Calculated properties

ordered LiCaP0.5As0.5 (P-6m2, No. 187); HSE06; calculated minimum vertical band gap: 2.304 eV; directional harmonic mean hole mass ⟨1/mh*⟩⁻¹: 0.263 m_0
ordered Mg0.6Zn0.4O (I4/mmm, No. 139), +5.4% shear strain between [001] and [100]; HSE06; calculated minimum vertical band gap: 4.704 eV
cadmium cyanamide (I-42d, No. 122); HSE06; calculated minimum vertical band gap: 4.180 eV
AlN4Sc2Y (R3m, No. 160); rVV10; calculated minimum vertical band gap: 1.343 eV
ordered In0.5Ga0.5N (R-3m, No. 166), at 1.5 GPa; HSE06; calculated minimum vertical band gap: 1.884 eV [observed: In0.5Ga0.5N (alloy, wurtzite, P63mc): band gap = 1.75 eV (film, 295 K, optical absorption)]
ordered Ba0.5Sr0.5PtO3 (Amm2, No. 38); PBEsol; calculated minimum vertical band gap: 0.819 eV
ordered Ge0.5Si2Sn0.5C2 (I-4, No. 82), -0.75% uniaxial strain along [001]; optB88-vdW; calculated minimum vertical band gap: 1.359 eV
hexagonal cadmium sulfide, +2% uniaxial strain along [0001]; SCAN; calculated minimum vertical band gap: 1.468 eV [observed: unstrained CdS (P63mc): band gap = 2.4 eV (bulk)]
La2MgO6Ti (R-3, No. 148); HSE06; calculated minimum vertical band gap: 5.023 eV
hafnium silicate (P-42_1m, No. 113); r2SCAN0; calculated minimum vertical band gap: 5.946 eV
tristrontium aluminate (I4/mmm, No. 139), -0.8% biaxial strain in the (001) plane; B3PW91; calculated minimum vertical band gap: 4.064 eV [observed: unstrained Sr3Al2O6 (Pa-3): band gap = 6.3 eV]
AgCdPO4 (I-4); WC; calculated minimum vertical band gap: 1.658 eV
CdMgS3Sn (P3m1, No. 156), +0.5% biaxial strain in the (11-20) plane; HSE06; calculated minimum vertical band gap: 1.784 eV; elastic strain energy: 0.399 meV per atom; average of the two in-plane principal stresses (tension taken as positive): 0.610 GPa
HfZr2SiC4 (P3m1), +1.5% biaxial strain in the (11-20) plane, other dimensions held; DD-r2SCANH; calculated minimum vertical band gap: 1.653 eV
Na3LuO3 (Pm-3m); PBEsol; calculated minimum vertical band gap: 1.526 eV
Al4GeHfO10 (Amm2, No. 38); r2SCAN; calculated minimum vertical band gap: 4.775 eV